CrOCl, nanosheet, uniaxial strain ε_yy = +1%, y in-plane and ⊥ shortest lattice vector by PBEsol => maximum local spin moment 2.405 μ_B, energy relative to the unstrained structure 1.095 meV per atom, uniaxial membrane stress (negative in compression) 1.797 N/m
monoclinic AuAlSnSe4 (gold aluminum tin selenide) [C2, no. 5], ordered, space group C2 by LDA => energy difference ΔE with respect to the I-4 ordered configuration 28.52 meV per atom
orthorhombic N [Immm, no. 71] by HSE06+D3(BJ) => calculated energy band gap 9.3 eV [experimental value: N2 (Pa-3): optical gap 8.5 eV (film, 6 K, VUV absorption)]
orthorhombic LaCrC2 (lanthanum chromium carbide) [Amm2, no. 38], at 2 gigapascals by PBEsol => unit-cell edge length a 4.053 Å, cell length b 4.634 Å, c-axis lattice parameter 5.935 Å, theoretical density 6.403 g/cm3, mean NN distance 1.870 Å, distance from carbon to the closest atom in its first coordination shell 1.440 Å
tetragonal GeCl4 [I-42m, no. 121], at 6 gigapascals by rVV10 => calculated E_g^dir 3.100 eV
rhombohedral Ga6InP5As2 [R3m, no. 160] by MACE-MPA-0 (machine-learned potential) => C44 31.92 GPa, Poisson's ratio from the Hill-averaged bulk and shear moduli 0.285, Vickers hardness (empirical model) 5.515 GPa, longitudinal sound velocity v_l (polycrystalline) 5.235 km/s, transverse acoustic velocity v_T in polycrystalline form 2.872 km/s, θ_D^el 337.9 K
Fe2PtAl3 [P4/mmm] by SOGGA (remark: without LO-TO splitting) => highest phonon wavenumber at q = 0 (without LO–TO splitting) 382 cm⁻¹
orthorhombic Ru-Co-Ni compound Ru2CoNi4 [Imm2, no. 44] by MACE-MPA-0 (machine-learned potential) => VRH shear modulus G 106.6 GPa, Hill-averaged Young's modulus 276.7 GPa, Poisson's ratio from the Hill-averaged bulk and shear moduli 0.297, longitudinal sound velocity v_l (polycrystalline) 6.111 km/s, transverse acoustic velocity v_T in polycrystalline form 3.281 km/s, θ_D^el 478.1 K
orthorhombic Y5P4S [Immm, no. 71] by r2SCAN => bulk modulus B 92 GPa
trigonal CaB2F8 [P-3m1, no. 164], (0001)-plane biaxial strain: +0.8% by HSE06 => calculated E_g^dir 10.19 eV
rhombohedral HfTa2VC3 (hafnium tantalum vanadium carbide) [R3m, no. 160], (0001)-plane biaxial strain: -2% by r2SCAN => volume per atom 12 A^3/atom
CoPt2Zn [P4mm] by PBEsol+DMFT => calculated energy band gap 0.0 eV